Formula  Space group  System  Functional  Result  expt.
PdSi (palladium monosilicide)  C2/m  -  PET-OMAD-S (machine-learned potential)  cell volume per atom 14.9 Å3/atom  PdSi (Pnma): volume 14.51 Å³/atom (diffraction)
ReTe2  P-6m2  -  DFT-LDA  near-Fermi-level density of states (DOS, window half-width ≈ 0.4 eV) 0.771 states/eV per atom  -
Hf<sub>2</sub>P<sub>2</sub>PdRu  Ama2  -  MACE-MPA-0 (machine-learned potential)  formation energy from the elements -0.63 eV per atom  -
CTe<sub>2</sub> (carbon ditelluride)  Pbcn  +1.2% biaxial strain in the (001) plane  DD-PBE0  theoretical VBM–CBM gap 1.98 eV  -
Nb6NiAg  Pm-3  -  r2SCAN meta-GGA  density ρ 8.811 g/cm³; average nearest-neighbor distance ⟨d<sub>NN</sub>⟩ 2.599 Å; a-axis lattice constant 5.148 Å; average nearest-neighbor distance at the 12-coordinate Ag site 2.893 Å  -
AlO<sub>8</sub>ScTa<sub>2</sub>  I-4  -  r2SCAN meta-GGA  formation energy from the elements -3.29 eV per atom  -
AlIn<sub>6</sub>Sb<sub>7</sub>  R3  -  HSE06 hybrid DFT  conduction-band effective mass 0.03 m_e  -
Al<sub>3</sub>NbRu<sub>4</sub>  Cmmm  -  PET-MAD-S 1.6 (machine-learned potential)  cell volume per atom 13.9 Å3/atom  -
Au<sub>2</sub>CaGeS<sub>2</sub>Se<sub>2</sub>  C2  -2.4% biaxial strain in the (100) plane  HSE06+D3  theoretical E<sub>g</sub>^dir 2.401 eV; hole conductivity effective mass (directional harmonic mean) 0.544 m_e; E<sub>strained</sub> − E<sub>unstrained</sub> 4.743 meV/atom; mean biaxial stress (tension positive) -1.219 GPa  -
AcFeH<sub>6</sub>Li  P3m1  -0.5% uniaxial strain along [0001]  HSE06 hybrid DFT  conduction-band effective mass 0.98 m_e  -
Se<sub>8</sub>Sn<sub>3</sub>Zr  P-3m1  -  PET-OMat-S+D3(BJ) (machine-learned potential)  cell volume per atom 25.5 Å3/atom  -
LaRuSbO6  P312  -  CHGNet 0.3.0 (machine-learned potential)  cell volume per atom 14.1 Å3/atom  -
CrIr3  Pm-3m  -0.75% uniaxial strain along [111]  r²SCAN+SOC  magnetization M 0.34 Bohr magnetons per atom  -
Lu<sub>6</sub>N<sub>2</sub>O<sub>3</sub>  C2/m  -  HSE06 hybrid DFT  near-Fermi-level density of states (DOS, window half-width ≈ 0.4 eV) 0.285 states/eV per atom  -
ordered CuGa<sub>0.5</sub>Al<sub>0.5</sub>S<sub>2</sub>  I-4  -  DFT (PBEsol)  cell volume per atom 18.2 Å3/atom  -
Bi<sub>2</sub>La<sub>2</sub>SSc<sub>4</sub>  Cm  -  DFT (PBEsol)  formation energy from the elements -0.79 eV per atom  -
ZnO<sub>2</sub> (zinc peroxide)  Fm-3m  -  TASK  theoretical VBM–CBM gap 0.00 eV  ZnO2 (Pa-3): band gap 4.6 eV (nanostructure, optical absorption)
Pt<sub>4</sub>Si<sub>3</sub>Sr<sub>2</sub>  I-4m2  -3% biaxial strain in the (100) plane  r²SCAN-L  near-Fermi-level density of states (DOS, window half-width ≈ 0.2 eV) 0.593 states/eV per atom  -
La<sub>5</sub>Se<sub>4</sub>Tl  I4/m  -  DFT (PBEsol)  formation energy from the elements -1.69 eV per atom  -
Nb2RuAl3  P63/mmc  -  PET-OMat-S (machine-learned potential)  cell volume per atom 15.7 Å3/atom  -
C<sub>8</sub>H<sub>28</sub>F<sub>6</sub>N<sub>2</sub>O<sub>4</sub>V<sub>2</sub>  P-1  at 2 GPa  HSE06+D3(BJ)  theoretical VBM–CBM gap 4.52 eV  -
GePdPtSi  P4mm  -  RPA@r²SCAN  formation energy from the elements -0.41 eV per atom  -
Na<sub>2</sub>Sb<sub>2</sub>Th  P-3m1  +2.25% shear strain between [1-100] and [11-20]  r2SCAN meta-GGA  E<sub>strained</sub> − E<sub>unstrained</sub> 1.235 meV/atom; stress in shear 0.554 GPa  -
TaMo3Ni2Co2  Fmm2  -  PET-OMat-S (machine-learned potential)  formation energy from the elements -0.04 eV per atom  -